{"formula": "Zr3Ti3Mn2CoPd3", "sg": "Cmm2", "xc": "LDA", "remark": "doubtful: it includes the strain energy of another functional's geometry", "energy of formation [eV per atom]": -0.45}
{"formula": "ScZrRuCo", "sg": "P4mm, #99", "case": "under biaxial strain of +2.4% in the (100) plane", "xc": "PET-OMat-S (machine-learned potential)", "lowest optical phonon at the zone centre (negative if imaginary) [cm⁻¹]": 112.8}
{"formula": "V2Al3", "sg": "C2/m", "xc": "LDA", "remark": "doubtful: it includes the strain energy of another functional's geometry", "energy of formation [eV per atom]": -0.22}
{"formula": "ZrCoBi", "sg": "F-43m, #216", "xc": "r²SCAN", "computed smallest direct gap [eV]": 1.883}
{"formula": "SrZnAg", "sg": "P-6m2, #187", "xc": "r²SCAN", "resistivity from phonons at 300 K (in the basal plane) [μΩ cm]": 12.45, "resistivity from phonons at 300 K (along c) [μΩ cm]": 23.07, "electron-phonon coupling constant λ": 0.398, "electrons' mean free path at 300 K [nm]": 9.559}
{"formula": "CaC2N2Se2", "sg": "C2/c, #15", "xc": "WC", "computed band gap [eV]": 2.93}
{"formula": "VCo3S4", "sg": "P-43m", "xc": "HSE06", "energy of formation [eV per atom]": -0.30}
{"formula": "Ge2N2O", "sg": "Cmc21", "xc": "HSE06", "computed smallest direct gap [eV]": 4.532}
{"formula": "LiInO2", "sg": "R3m", "xc": "RPA@r2SCAN", "energy of formation [eV per atom]": -1.87}
{"formula": "Au2InSn2Sb", "sg": "P-4m2, #115", "xc": "r²SCAN", "lattice constant a [Å]": 4.756, "lattice constant c [Å]": 6.705, "density [g/cm³]": 9.505, "mean distance to the nearest neighbour [Å]": 2.897}
{"formula": "TiCu2", "sg": "P6/mmm, #191", "xc": "r²SCAN", "volume [Å³ per atom]": 13.0}
{"formula": "Cu2Pt", "sg": "Cmcm, #63", "xc": "r2SCAN+SOC", "volume [Å³ per atom]": 12.9}
{"formula": "1T-HfSe2", "sg": "P-3m1", "case": "-0.8% uniaxial strain along [1-100]", "lab value": "unstrained HfSe2 (1T, P-3m1): smallest direct gap = 2.02 eV (reflectivity)", "xc": "DD-PBE0", "computed smallest direct gap [eV]": 1.964}
{"formula": "Hf2V3Pt", "sg": "R-3m, #166", "case": "uniaxial [0001] strain of -1.5%", "xc": "LDA", "density of states within about 0.2 eV of the Fermi level [states/eV per atom]": 0.869}
{"formula": "BeMg4Se5", "sg": "I-4, #82", "xc": "GGA-PBEsol", "computed smallest direct gap [eV]": 2.648}
{"formula": "K2LiAs", "sg": "R3m, #160", "xc": "WC", "remark": "doubtful: the gap is so narrow that the bands may be crossed or inverted", "computed band gap [eV]": 0.10}